Calculated properties

With DFT (PBEsol), we obtain for Ba₄SnGe₃O₁₂ (P1, triclinic) a volume of 17.0 Å3/atom.
In experiments on Na2In2GeSe6 (Cc), the band gap is 2.47 eV (powder, UV-vis-NIR diffuse reflectance). Calculations on Na₂In₂GeSe₆ (Cc, monoclinic) with DD-RSH-CAM yield a calculated widest DOS gap near the Fermi level EF of 2.947 eV and a calculated highest occupied to lowest unoccupied eigenvalue gap of 2.947 eV.
Calculations on neutral antisite platinum on the aluminum sublattice (Pt_Al) in SrPtAl₂ (R3̄m, rhombohedral) (32-atom supercell) with hybrid DFT (HSE06) yield a N(E) within ~0.4 eV of EF of 0.418 states/eV per atom.
Calculations on a neutral vacant palladium site (Vac_Pd) in PdPtGe (P6₃mc, hexagonal) (36-atom supercell) with DFT (r2SCAN) yield a N(E) within ~0.4 eV of EF of 0.331 states/eV per atom.
Calculations on Cd₄FeOSe₄ (I4̄, tetragonal) with DFT (LDA) yield a N(E) within ~0.4 eV of EF of 0.345 states/eV per atom, a spin polarization near the Fermi level of -96.08 % and a largest atomic spin magnetic moment of 3.416 μ_B.
Calculations on a (010)-oriented Mg₂NiGa₃ surface (Cmcm, orthorhombic) (8.5 Å thick layer) with hybrid DFT (HSE06) (remark: doubtful) yield a N(E) within ~0.2 eV of EF of 0.307 states/eV per atom.
In experiments on undoped GeO2 (rutile, P42/mnm), the band gap is 4.68 eV (10 K, optical absorption). Calculations on a neutral vacant oxygen site (Vac_O) in alpha-cristobalite germanium(IV) oxide (24-atom supercell) with DFT (r2SCAN) yield a calculated widest DOS gap near the Fermi level EF of 4.244 eV and a calculated highest occupied to lowest unoccupied eigenvalue gap of 4.244 eV.
Calculations on In₄AlGa₇P₆As₆ (P1, triclinic) with DFT (r2SCAN) yield a mean interatomic distance between aluminum and its 4 nearest neighbouring atoms of 2.449 Å.
With PBEsol+DMFT, we obtain for MnNi₃ (I4/mmm, tetragonal) (remark: not the ground state) a maximum dynamically screened moment of a d shell in the paramagnetic state of 3.197 μ_B and a maximum instantaneous local moment of a d shell of 3.438 μ_B.
With HSEsol, we obtain for a neutral vacant cobalt site (Vac_Co) in CaCoC₂O₆ (R3̄, rhombohedral) (40-atom supercell) a calculated highest occupied to lowest unoccupied eigenvalue gap of 0.694 eV, a total magnetic moment per cell of 11 μ_B and a largest atomic spin magnetic moment of 3.201 μ_B.
Calculations on Y3Pt2Si3 (Cmcm) with DFT (PBEsol) yield a N(E) within ~0.4 eV of EF of 0.431 states/eV per atom, a GH of 69.47 GPa, an E_VRH of 175.1 GPa, a VRH Poisson's ratio of 0.260, a polycrystalline longitudinal elastic wave velocity vl of 5.150 km s⁻¹ and a polycrystalline shear wave velocity of 2.931 km s⁻¹.
Calculations on neutral carbon in an interstitial position (Cᵢ) in Ti₆PtIn (Pm3̄, cubic) (vs. pure elements, 32 atoms/cell) with DFT (PBEsol) yield a formation energy of 0.77 eV.
Calculations on a (001)-oriented moly disilicide surface (Pnma, orthorhombic) (12.5 Å thick layer) with DFT (LDA) yield a calculated band gap of 0.00 eV.
With hybrid DFT (HSE06), we obtain for a substitutional gold impurity at the copper site (Au_Cu) in Pd₆CuAs (C2/m, monoclinic) (site fraction 1/4) a N(E) within ~0.4 eV of EF of 0.422 states/eV per atom.
Calculations on a substitutional zirconium impurity at the scandium site (Zr_Sc) in Sc₃Ir₂CoSn₃ (P6̄2m, hexagonal) (site fraction 1/9) with DFT (r2SCAN) yield a lattice parameter a of 7.567 Å, a unit-cell edge length c of 3.278 Å, a doped-site bond distance d_avg, averaged over the 13 nearest neighbours of 3.031 Å and a volume change per atom of 0.149 %.
With DFT (r2SCAN), we obtain for La4Au2Ag3 (P-3m1) a N(E) within ~0.2 eV of EF of 0.737 states/eV per atom.